First-principles data

PbSi2Ge3 (space group P3m1) by HSE06 hybrid DFT → near-Fermi-level density of states (DOS, window half-width ≈ 0.4 eV) 0.129 states/eV per atom, shear modulus (VRH average) 40.03 GPa, VRH-averaged elastic modulus E 99.75 GPa, C11 120.2 GPa, C12 41.91 GPa, C13 29.66 GPa
BaSb2B2O7 (space group R32) by DFT (PBEsol) → C13 48.48 GPa, C33 97.96 GPa, C44 17.38 GPa, Poisson's ratio (Voigt–Reuss–Hill average) 0.359, longitudinal acoustic velocity (polycrystalline average) 4.709 km s⁻¹, shear sound speed (polycrystalline) 2.205 km s⁻¹
CsCl-type SrO by r2SCAN meta-GGA → calculated lowest direct bandgap 3.305 eV [measured: SrO (NaCl type, Fm-3m): smallest direct gap = 5.79 eV (single crystal, 2 K, direct gap at X point)]
ScTaO4 (space group I-4m2), -2.25% uniaxial strain along [001] by PET-OMAD-S (machine-learned potential) → E(ε) − E(0) 2.622 meV atom⁻¹, σ_uniaxial (tensile > 0) -2.886 GPa
Zr2AgAl2 (space group P4/mbm) by DFT-LDA → near-Fermi-level density of states (DOS, window half-width ≈ 0.2 eV) 0.456 states/eV per atom
MgNbI4 (space group R-3m), on the lattice of MgVI4 by SCAN+rVV10 (remark: doubtful: a missing or small moment may come from starting with too little spin, or none) → near-Fermi-level density of states (DOS, window half-width ≈ 0.2 eV) 0.564 states/eV per atom
Rb2SeBr4I2 (space group C2/m) by r2SCAN meta-GGA → lowest optical phonon frequency at Γ (imaginary shown as negative) 18.72 cm⁻¹, mean high-frequency relative permittivity 4.622, polarization-averaged long-wavelength refractive index 2.150
InAl3AsSb3 (space group Cm), +2% biaxial strain in the (001) plane by M06 → calculated lowest direct bandgap 1.272 eV
A15 V3Au by r2SCAN+SOC → volume 14.1 Å³/atom [measured: V3Au (Pm-3m): volume = 15.57 Å³/atom (diffraction)]
BaGa6 (space group P4/mmm) by HSE06 hybrid DFT → volume 22.4 Å³/atom
scheelite-type SrMoO4 (space group I41/a), +0.75% biaxial strain in the (001) plane by DFT (PBEsol) → total (electronic + ionic) dielectric constant 10.1 [measured: unstrained SrMoO4 (I41/a): static permittivity = 9.49 (ceramic, microwave frequency)]
ZrS2 (space group R-3m), +3% biaxial strain in the (0001) plane by r2SCAN0 → calculated lowest direct bandgap 3.150 eV
Cd6TeS4Se (space group Cm) by HSE06 hybrid DFT → formation enthalpy -0.74 eV per atom
Sc3SnO (space group Pm-3m) by WC → near-Fermi-level density of states (DOS, window half-width ≈ 0.4 eV) 0.950 states/eV per atom
Ni3N (space group P-6m2), on the lattice of Mn3N by DFT (PBEsol) → near-Fermi-level density of states (DOS, window half-width ≈ 0.2 eV) 0.842 states/eV per atom, ⟨vF⟩ 2.180 10⁵ m/s, spin polarisation of the electronic states near the Fermi level -37.87 %, maximum spin magnetic moment on a single atom 0.507 μ_B
HfNbW2C4 (space group Cmmm) by TM → volume 10.9 Å³/atom